DFT results

| Formula | Symmetry | Case | Functional | Result | observed |
|---|---|---|---|---|---|
| ordered Ba₀.₅Sr₀.₅Rh₂As₂ | P4/mmm | - | DFT-r2SCAN | E_form -0.91 eV/atom | - |
| Ti₂ScKO₆ | Pmc2₁ | - | r2SCAN+U | mean atomic volume 11.1 Å^3/atom | - |
| VF₃ | R3̄c | element: V | r2SCAN+U (U by linear response) | energy gap at the r²SCAN+U level with its own on-site U and no intersite V 4.23 eV | - |
| Li2AgTaTe4 | I222 | - | r2SCAN+rVV10 | mean atomic volume 29.6 Å^3/atom | - |
| Cu₅Sc₃Y₂Ge₅ | R3m | NSP calculation | DFT-r2SCAN | D_calc 6.29 g/cm^3; cohesive energy per atom 4.64 eV/atom; DOS(EF) 0.125 per eV per atom | - |
| Li2BaSrBi2 | P-3m1 | - | DFT-HSE06 | calculated electronic band gap 1.03 eV | - |
| CoU | I2₁3 | - | DFT-r2SCAN | mean atomic volume 15.3 Å^3/atom | volume = 16.05 Å³/atom (diffraction) |
| NdTe₂ | I4/mmm | - | DFT-PBE | D_calc 7.07 g/cm^3; E_hull (compound itself excluded from the hull) 36 meV per atom; DOS(EF) 0.21 per eV per atom | - |
| AlPb₂Br₇ | P31m | - | r2SCAN+rVV10 | calculated electronic band gap 2.94 eV | - |
| ordered SrHf₀.₅Zr₀.₅O₃ | Fm3̄m | - | DFT-HSE06 | mean atomic volume 14.1 Å^3/atom | - |
| TaLaBa₂O₆ | I4/m | - | DD-r2SCANH with spin-orbit coupling | minimum direct energy gap less the fundamental gap with the dielectric-dependent hybrid DD-r²SCANH 0.13 eV | - |
| Sr3Ca3Cd2 | P4/mmm | - | DFT-r2SCAN | E_form -0.17 eV/atom | - |